First-principles data

* SnTiWTe$_{6}$ (Cm, #8): revPBE (remark: doubtful: it includes the strain energy of another functional's geometry) E$_{f}$ -0.23 eV per atom
* B11 ZrAg (P4/nmm): PET-MAD-S 1.6 (machine-learned potential) E$_{f}$ -0.13 eV per atom
* α-MoB$_{2}$, +2.25% shear deformation between [0001] and [11$\bar{2}$0]: r²SCAN (remark: doubtful: differences from other cells or methods may come from unequal k-meshes, smearings or other settings) wavenumber of the lowest-lying optical phonon at the Brillouin zone centre (negative if imaginary) 277.7 cm-1
* HfWN$_{2}$ (P$\bar{6}$m2, #187), (0001)-plane biaxial strain: +4.5%: optB88-vdW volume per atom 11.4 Å3/atom
* InTaS$_{2}$Se$_{2}$ (Pm, #6): PBE0 calculated energy band gap 1.23 eV
* Cs$_{2}$NaBr$_{3}$ (P$\bar{3}$m1, #164): GGA-PBEsol E$_{f}$ -1.79 eV per atom
* SnS$_{2}$, nanosheet: HSE VBM depth below vacuum 7.42 eV
* In$_{2}$B$_{2}$N$_{3}$As (Cm, #8), 5 GPa: PET-MAD-S 1.6 (machine-learned potential) volume per atom 12.3 Å3/atom
* KCrF$_{3}$ (C2/m, #12), (001)-plane biaxial strain: -1.6%: PET-OMat-S (machine-learned potential) energy relative to the unstrained structure 2.726 meV/atom, average in-plane stress (σ$_{xx}$ + σ$_{yy}$)/2 (tensile > 0) -1.813 GPa
* cubic perovskite BaGeO$_{3}$, initialized in the C2/m phase: GGA-PBEsol volume per atom 11.9 Å3/atom
* CuAl$_{2}$ (P$\bar{3}$m1, #164): r²SCAN electronic density of states near the Fermi level (within about 0.2 eV) 0.231 states/eV per atom
* YAl$_{7}$N$_{8}$ (P4/mmm, #123), 3 GPa: HSE06@PBE (remark: doubtful: the step to a band edge, which was taken from another method's bands, may not hold here) calculated energy band gap 1.60 eV
* Sn4GeS3Te2 (R3m), -1% biaxial strain in the (0001) plane: GGA-PBE lattice strain Δd/d$_{0}$ of the (0001) planes 1.313 %
* LuNbO$_{4}$ (I4$_{1}$/amd, #141): r2SCAN+rVV10 (remark: doubtful: it includes the strain energy of another functional's geometry) E$_{f}$ -3.44 eV per atom
* Cu$_{3}$GaN (Pm$\bar{3}$m, #221), 10 GPa: r2SCAN+SOC electronic density of states near the Fermi level (within about 0.2 eV) 0.348 states/eV per atom
* Ba$_{2}$CuFe$_{2}$P$_{4}$ (Ibam, #72): GGA-PBE net spin moment 0.00 μ_B/atom
* ScGe2SbSe5 (P3m1), -3% uniaxial strain along [1-100]: optB88-vdW calculated energy band gap 0.35 eV
* Cs$_{2}$AgNi$_{3}$F$_{12}$ (R$\bar{3}$m, #166): r²SCAN highest spin moment of any atom 1.450 Bohr magnetons
* MoFeB$_{2}$ (Pmc2$_{1}$, #26): r²SCAN calculated energy band gap 0.00 eV
* Gd$_{2}$Ni$_{2}$Cd (P4/mbm, #127): PBE+U volume per atom 20.6 Å3/atom
* ordered Ta$_{0.5}$Nb$_{0.5}$Co$_{3}$ (P$\bar{6}$m2, #187), +1.2% [0001] uniaxial strain: GGA-PBEsol mean ε$_{trans}$ -0.293 %
* SiO$_{2}$ (Pna2$_{1}$, #33), +1.5% [001] uniaxial strain: non-SCC DFTB (tight binding) volume per atom 14.1 Å3/atom [experiment: unstrained SiO2 (P3221): volume 12.57 Å³/atom (diffraction)]
* Al$_{3}$PAsSb (Imm2, #44), at the lattice parameters of Ga$_{3}$PAsSb: GGA-PBEsol calculated smallest direct gap 1.179 eV
* ordered In$_{0.75}$Ga$_{0.25}$Se (P3m1, #156), -2% [1$\bar{1}$00] uniaxial strain: PBE+D3(BJ) a-axis length 3.910 Å, unit-cell parameter c 16.66 Å, crystal density 5.426 g/cm^3, mean nearest-neighbour distance 2.604 Å, minimum first-shell coordination distance d$_{min}$ of Ga 2.516 Å, maximum distance from Ga to its first-shell neighbors 2.625 Å
* CuGaOSe (P3m1, #156): MACE-MPA-0 (machine-learned potential) volume per atom 17.1 Å3/atom
* ZrV$_{2}$Nb$_{2}$N$_{5}$ (Imm2, #44): GGA-PBE volume per atom 10.3 Å3/atom
* ScGaAl$_{2}$O$_{6}$ (R3, #146), +4.5% (0001) biaxial strain, out-of-plane dimension fixed: CHGNet 0.3.0 (machine-learned potential) (remark: without LO-TO splitting) highest phonon wavenumber at q = 0 (without LO–TO splitting) 608 cm-1
* CsKPtCl$_{3}$Br$_{3}$ (R3m, #160), at the lattice parameters of CsRbPtCl$_{3}$Br$_{3}$: HSE06@PBE calculated smallest direct gap 2.815 eV
* Hf$_{2}$CGe (Imm2, #44): MACE-MPA-0 (machine-learned potential) wavenumber of the lowest-lying optical phonon at the Brillouin zone centre (negative if imaginary) 76.67 cm-1
* ordered Ge$_{0.25}$Si$_{0.75}$C (P3m1, #156), (0001)-plane biaxial strain: -1%: GGA-PBEsol energy relative to the unstrained structure 4.074 meV/atom, average in-plane stress (σ$_{xx}$ + σ$_{yy}$)/2 (tensile > 0) -5.948 GPa
* L11 CuPt (R-3m), on the lattice of RhPt: r²SCAN electronic density of states near the Fermi level (within about 0.2 eV) 0.401 states/eV per atom, average v$_{F}$ 7.989 10⁵ m/s
* ordered Ga$_{0.5}$Al$_{0.5}$N (Cm, #8), -0.5% [010] uniaxial strain: GGA-PBEsol maximum distance from Ga to its first-shell neighbors 1.962 Å, mean ε$_{trans}$ 0.125 %